Calculations on cubic BaZrO<sub>3</sub> (under uniaxial strain of +1.5% in the [001] direction) with r²SCAN yield a calculated minimum direct band gap of 3.897 eV. As measured, unstrained BaZrO3 (cubic perovskite, Pm-3m) has a smallest direct gap of 4.89 eV (UV-visible transmittance).
With GGA-PBEsol, we obtain for Na<sub>6</sub>Cl<sub>5</sub>I (#65) ((001)-plane biaxial strain: +1.5%) a calculated E<sub>gap</sub> of 4.39 eV.